DFT results

According to PBEsol, Cu2 Si1 Te4 Zn1 [I-4, No. 82] has a mass density of 5.850 g/cc, a mean distance to the closest neighbouring atom of 2.546 angstrom, a unit cell dimension a of 5.934 angstrom, a unit-cell parameter c of 11.79 angstrom and an average distance from the Te site to its 4 nearest neighbors of 2.564 angstrom. Measurements on Cu2 Si1 Te4 Zn1 (tetragonal) find a density of 5.795 g/cm³ (from X-ray cell).
At the PBE+D3(BJ) level, gallium(II) sulfide [P6_3mc, No. 186] shows a mass density of 3.892 g/cc, a mean distance to the closest neighbouring atom of 2.355 angstrom, a unit cell dimension a of 3.607 angstrom, a unit-cell parameter c of 30.83 angstrom and a shortest interatomic distance involving Ga of 2.355 angstrom. When GaS (hexagonal, P63/mmc) is measured, the density is 3.75 g/cm³.
At the PBE level, Ga1 O3 Sc1 [C2/m, No. 12] shows a mass density of 4.433 g/cc, a mean distance to the closest neighbouring atom of 1.909 angstrom, a unit cell dimension a of 12.98 angstrom, a b-axis lattice constant of 3.198 angstrom, a unit-cell parameter c of 6.013 angstrom and a β (conventional cell) of 102.4 degrees.
At the PBEsol level, Ge2 La1 Mg2 [P-3m1, No. 164] shows a mass density of 4.519 g/cc, a mean distance to the closest neighbouring atom of 2.798 angstrom, a unit cell dimension a of 4.462 angstrom, a unit-cell parameter c of 7.092 angstrom and an average distance from the Mg site to its 4 nearest neighbors of 2.746 angstrom.
At the PBEsol level, CuNbP2 [R-3m] shows a mass density of 6.192 g/cc, a mean distance to the closest neighbouring atom of 2.494 angstrom, a unit cell dimension a of 3.095 angstrom, a unit-cell parameter c of 21.18 angstrom and an average distance from the Cu site to its 12 nearest neighbors of 2.786 angstrom.
At the rev-vdW-DF2 level, Cu3GeO4 [Cm] shows a mass density of 6.062 g/cc, a mean distance to the closest neighbouring atom of 1.936 angstrom, a unit cell dimension a of 5.399 angstrom, a b-axis lattice constant of 3.911 angstrom, a unit-cell parameter c of 8.902 angstrom and a β (conventional cell) of 107.5 degrees.
According to r²SCAN, aluminum antimonide [P6_3/mmc, No. 194] has a mass density of 5.287 g/cc, a mean distance to the closest neighbouring atom of 2.861 angstrom, a unit cell dimension a of 4.135 angstrom, a unit-cell parameter c of 6.308 angstrom and a shortest interatomic distance involving Al of 2.861 angstrom. As measured, AlSb (zincblende, F-43m) has a density of 4.22 g/cm³.
According to PBEsol, CaIrO3-type gallium(III) oxide [Cmcm, No. 63] has a mass density of 6.721 g/cc, a mean distance to the closest neighbouring atom of 1.961 angstrom, a unit cell dimension a of 2.792 angstrom, a b-axis lattice constant of 9.284 angstrom, a unit-cell parameter c of 7.147 angstrom and a shortest interatomic distance involving Ga of 1.949 angstrom. When Ga2O3 (hexagonal) is measured, the density is 6440 kg/m³.
At the PBE+D3(BJ) level, wurtzite ZnSe [P63mc] shows a mass density of 5.309 g/cc, a mean distance to the closest neighbouring atom of 2.447 angstrom, a unit cell dimension a of 3.987 angstrom, a unit-cell parameter c of 6.559 angstrom and a shortest interatomic distance involving Zn of 2.447 angstrom. In the lab, it shows a density of 5.266 g/cm³ (wurtzite) and a = 3.996 Å (wurtzite, 298 K, metastable phase).
According to PBE, alpha-Sr2CrO4 [I4/mmm, No. 139] has a mass density of 5.236 g/cc, a mean distance to the closest neighbouring atom of 2.105 angstrom, a unit cell dimension a of 3.809 angstrom, a unit-cell parameter c of 12.73 angstrom and an average distance from the Cr site to its 6 nearest neighbors of 1.935 angstrom. Experiment gives it a = 3.819, c = 12.505 Å (powder XRD).
At the PBEsol level, Ba2 La1 Nb1 O6 [Fm-3m, No. 225] shows a mass density of 6.211 g/cc, a mean distance to the closest neighbouring atom of 2.235 angstrom, a unit cell dimension a of 8.637 angstrom and an average distance from the La site to its 6 nearest neighbors of 2.333 angstrom. As measured, Ba2 La1 Nb1 O6 (Fm-3m) has a = 8.592 Å (cubic).
According to PBEsol, Ga1 In2 N6 Sc3 [Cm, No. 8] has a mass density of 5.123 g/cc, a mean distance to the closest neighbouring atom of 2.053 angstrom, a unit cell dimension a of 12.21 angstrom, a b-axis lattice constant of 3.489 angstrom, a unit-cell parameter c of 8.037 angstrom and a β (conventional cell) of 101.2 degrees.